First-principles data

crystal	symmetry	experiment	functional	result
Pb4SBr6	Imm2	-	r²SCAN+rVV10	density ρ 6.64 g/cm3; atomization energy per atom 3.18 eV per atom
WMo2Te6	R3m	-	optB88-vdW	density ρ 8.01 g/cm3
Ti2NH	P-421m	-	DFT-r2SCAN	density ρ 4.87 g/cm3; atomization energy per atom 5.30 eV per atom; total DOS at the Fermi energy 0.434 per eV per atom
Mg3Cd2N	P-3m1	-	DFT-r2SCAN	density ρ 4.77 g/cm3; energy above the convex hull of competing phases 66 meV/atom; atomization energy per atom 2.38 eV per atom; total DOS at the Fermi energy 0.28 per eV per atom
SrLaBr5	P2_1/c	-	DFT-r2SCAN	density ρ 4.64 g/cm3; energy above the convex hull of competing phases 21 meV/atom; atomization energy per atom 4.10 eV per atom
NaB3O5	C2	(Na2O)0.25(B2O3)0.75 (alloy, amorphous): density 2.266 g/cm³ (annealed glass, batch composition, Archimedes in kerosene)	r²SCAN+rVV10	density ρ 2.47 g/cm3; atomization energy per atom 6.32 eV per atom
Ag2CuTaS4	P-42m	-	DFT-r2SCAN	density ρ 4.82 g/cm3; energy above the convex hull of competing phases -6 meV/atom; atomization energy per atom 4.31 eV per atom
TiHg	P4/nmm	-	DFT-PBE	density ρ 10.58 g/cm3; energy above the convex hull of competing phases 56 meV/atom; atomization energy per atom 2.75 eV per atom; total DOS at the Fermi energy 0.82 per eV per atom
Na4CdO3	Imm2	-	DFT-r2SCAN	density ρ 3.51 g/cm3; atomization energy per atom 3.09 eV per atom
TaHgPbSb	P4/nmm	-	DFT-r2SCAN	density ρ 11.87 g/cm3; energy above the convex hull of competing phases 124 meV/atom; atomization energy per atom 3.42 eV per atom; total DOS at the Fermi energy 0.62 per eV per atom
Na2WO4	C2/c	-	r²SCAN+rVV10	density ρ 5.68 g/cm3; energy above the convex hull of competing phases 55 meV/atom; atomization energy per atom 5.45 eV per atom
CuCN	R3m	CuCN (phase not stated): density 2.9 g/cm³ (given as specific gravity)	r²SCAN+D4	density ρ 3.27 g/cm3; energy above the convex hull of competing phases 383 meV/atom
ZrTiTlC	P-3m1	-	DFT-r2SCAN	density ρ 8.71 g/cm3; atomization energy per atom 5.70 eV per atom; total DOS at the Fermi energy 0.286 per eV per atom
Ag2CdSnS4	Pmn2_1	Ag2CdSnS4 (orthorhombic): density 4.9521 g/cm³ (X-ray density)	r²SCAN+rVV10	density ρ 4.94 g/cm3; energy above the convex hull of competing phases 8 meV/atom; atomization energy per atom 3.37 eV per atom
LiH	P6_3/mmc	LiH (Fm-3m): cohesive energy 2.49 eV per atom (with the zero-point energy taken out); LiH (cubic, Fm-3m): density 0.78 g/cm³ (298 K)	DFT-r2SCAN	density ρ 0.71 g/cm3; atomization energy per atom 2.40 eV per atom
TlPbTe2Br2	P4mm	-	r²SCAN+rVV10	density ρ 7.27 g/cm3; atomization energy per atom 2.87 eV per atom; total DOS at the Fermi energy 0.157 per eV per atom
Li2ThN2	P-3m1	Li2ThN2 (P-3): density 6.98 g/cm³ (X-ray density)	r²SCAN+rVV10	density ρ 7.05 g/cm3; energy above the convex hull of competing phases -110 meV/atom; atomization energy per atom 5.08 eV per atom
Cs2Te3	Cmc2_1	-	DFT-r2SCAN	density ρ 4.58 g/cm3; energy above the convex hull of competing phases -25 meV/atom; atomization energy per atom 2.56 eV per atom
Y2Mo3Sn4	Immm	-	DFT-r2SCAN	density ρ 7.59 g/cm3; energy above the convex hull of competing phases 34 meV/atom; atomization energy per atom 4.63 eV per atom; total DOS at the Fermi energy 0.45 per eV per atom
NaSnAs	P6_3mc	-	r²SCAN+rVV10	density ρ 4.41 g/cm3; energy above the convex hull of competing phases 16 meV/atom; atomization energy per atom 2.95 eV per atom
HfTaPb5Te	Pmmn	-	r²SCAN+rVV10	density ρ 11.14 g/cm3; energy above the convex hull of competing phases 39 meV/atom; atomization energy per atom 4.30 eV per atom; total DOS at the Fermi energy 0.46 per eV per atom
CaAl2Si2-type BaCd2As2	-	-	DFT-r2SCAN	density ρ 6.14 g/cm3; energy above the convex hull of competing phases -86 meV/atom; atomization energy per atom 2.79 eV per atom
PbCO3	R3m	PbCO3 (cerussite, Pnma): density 6.55 g/cm³	DFT-PBEsol	density ρ 6.80 g/cm3
I-Cu2WSe4	-	-	DFT-r2SCAN	density ρ 5.99 g/cm3; energy above the convex hull of competing phases -33 meV/atom; atomization energy per atom 4.10 eV per atom